We ran LDA on ScCuS2 [R-3m] and found that its formation energy is -1.27 eV/atom. When antifluorite Mg2C (+2% uniaxial deformation along [111], cell otherwise fixed) is calculated with AM05, the calculated smallest direct gap is 1.367 eV. We ran HSE06 on monoclinic CaSi2O5 and found that its calculated smallest direct gap is 7.171 eV. When Zr3Ir2RhAl3 [P-62m] is calculated with PET-MAD-S 1.6 (machine-learned potential), the shear modulus (Hill average) is 49.52 GPa, the Young's modulus (Hill average) is 133.8 GPa, the elastic constant C11 is 244.8 GPa, the elastic constant C12 is 92.57 GPa, the elastic constant C13 is 145.2 GPa and the elastic constant C33 is 143.8 GPa. We ran MACE-MPA-0 (machine-learned potential) on Ba4PtTeI2 [P2/m] and found that its volume is 43.1 Å³/atom. When PbGeS2O8 [R-3m] is calculated with PBEsol, the formation energy is -1.39 eV/atom. We ran PBEsol on Mn4Cu3Al [Immm] (at 3 GPa) and found that its volume is 11.1 Å³/atom. When Fe2Ni9Pb [P4/mmm] is calculated with HISS, the density of states within about 0.4 eV of the Fermi level is 0.222 states/eV per atom, the spin polarisation near the Fermi level is 11.60 % and the largest spin moment on one atom is 3.624 μB. We ran GW (G₀W₀@PBE) on Bi2Se2Te [R3m] (+3% biaxial (0001) strain at constant perpendicular cell length) and found that its calculated smallest direct gap is 0.692 eV. Experimentally, unstrained Bi2Se2Te (alloy, R-3m) has a band gap of 0.25 eV (ARPES at 10-80 K). When PtS2 [P-3m1] (fixed NiS2 cell) is calculated with rev-vdW-DF2, the elastic constant C33 is 113.9 GPa, the elastic constant C44 is 107.2 GPa and the Poisson's ratio (Hill average) is 0.269. We ran PBEsol on Fe3AlInSi3 [P-1] (-1% equibiaxial strain in (001)) and found that its energy relative to the unstrained cell is 2.889 meV/atom and its mean in-plane stress, positive in tension is -3.595 GPa. When InCdTiCl6 [P312] is calculated with TASK, the magnetic moment is 0.11 μB/atom. When Ga2AlP3 [Cm] is calculated with r2SCAN, the volume is 20.3 Å³/atom. When ScZr8 [P6/mmm] is calculated with r2SCAN, the lattice constant a is 8.708 Å, the lattice constant c is 3.164 Å, the density is 6.192 g/cm³ and the mean distance to the nearest neighbour is 2.963 Å. When rock-salt CdSe is calculated with r2SCAN, the volume is 23.0 Å³/atom. Measurements on CdSe (P63mc) find a volume of 28.05 Å³/atom (diffraction). When Ru3Pd3Al5Sn [Cmm2] is calculated with PET-OMAD-S (machine-learned potential), the volume is 14.1 Å³/atom. We ran rev-vdW-DF2 on ZrSiC2 [Pmm2] and found that its formation energy is 0.37 eV/atom. When Zr3ZnP [Cmcm] (on the lattice of Zr3SiP) is calculated with HSEsol, the calculated band gap is 0.00 eV. When Mo5Ru2 [C2/m] is calculated with optB88-vdW (remark: doubtful: it includes the strain energy of another functional's geometry), the formation energy is 0.19 eV/atom. When TiMnCo4 [F-43m] (+3% biaxial (001) strain at constant perpendicular cell length) is calculated with r2SCAN (remark: doubtful), the density of states within about 0.2 eV of the Fermi level is 0.972 states/eV per atom, the spin polarisation near the Fermi level is -54.20 % and the largest spin moment on one atom is 3.633 μB. When Nb3Mo2Cu2 [R3m] (at 4.5 GPa) is calculated with r2SCAN, the lattice constant a is 2.759 Å, the lattice constant c is 49.58 Å, the density is 9.107 g/cm³, the mean distance to the nearest neighbour is 2.680 Å, the shortest distance from Cu to its first shell of neighbours is 2.488 Å and the longest distance from Cu to its first shell of neighbours is 2.759 Å. When CaNiO3 [Pm-3m] is calculated with HSE12s (remark: doubtful), the density of states within about 0.2 eV of the Fermi level is 0.259 states/eV per atom and the largest spin moment on one atom is 1.165 μB. When Ti3Au2In [P4/mmm] is calculated with r2SCAN (remark: doubtful: it includes the strain energy of another functional's geometry), the formation energy is -0.38 eV/atom. When Mg3CdF8 [Cmmm] (-1.5% equibiaxial strain in (100)) is calculated with PBEsol, the energy relative to the unstrained cell is 4.435 meV/atom and the mean in-plane stress, positive in tension is -3.494 GPa.